NdZnGa3(112) surface (No. 119) by r²SCAN -> work function 4.11 eV
V5C2 (C2/m), (041) surface by r²SCAN -> work function 3.69 eV
Sc3Ge2S(103) surface (No. 71) by r²SCAN -> work function 4.32 eV
perovskite SrIrO3 (Pnma), (121) surface by r²SCAN -> work function 4.81 eV [measured: SrIrO3 (orthorhombic perovskite, Pnma): work function 5.3 eV (film, XPS secondary electron cut-off)]
Rh5Pt2(001) surface (No. 12) by r²SCAN -> work function 4.70 eV
zinc blende GaBi(110) surface (No. 216) by r2SCAN+rVV10 -> work function 4.16 eV
Th5CSb3 (P63/mcm), (11-20) surface by r²SCAN -> work function 3.65 eV
CsAu3Te3(111) surface (No. 223) by r2SCAN+rVV10 -> work function 4.52 eV
Pd4Cu3(310) surface (No. 12) by r²SCAN -> work function 4.86 eV
bcc Ta(211) surface by r²SCAN -> work function 3.94 eV [measured: work function 4.45 eV ((211) face)]
Hf2ZrN2(01-15) surface (No. 166) by r²SCAN -> work function 3.30 eV
Fe3Co7(31-2) surface (No. 12) by r²SCAN -> work function 4.86 eV
Y3Sb2Te(105) surface (No. 71) by r2SCAN+rVV10 -> work function 3.38 eV
Sc2Pt (Pnma), (201) surface by r²SCAN -> work function 3.08 eV
Nb3Mo3AlSn(120) surface (No. 25) by r2SCAN+rVV10 -> work function 4.15 eV
CsCl-type ZrZn(110) surface by r²SCAN -> work function 4.09 eV
NiAsO3(0001) surface (No. 162) by r²SCAN -> work function 5.77 eV
MgPd8 (I4/mmm), (211) surface by r²SCAN -> work function 4.65 eV
Hf4ZrC5(310) surface (No. 87) by r²SCAN -> work function 4.13 eV
MgTi4N5(105) surface (No. 71) by r²SCAN -> work function 2.83 eV
Sc2MgZn3(111) surface (No. 123) by r²SCAN -> work function 3.80 eV
Cu4MnS4(001) surface (No. 121) by r²SCAN -> work function 5.86 eV
Y5AuTe4(110) surface (No. 87) by r²SCAN -> work function 3.25 eV
A15 Ti3Hg(321) surface by r²SCAN -> work function 3.68 eV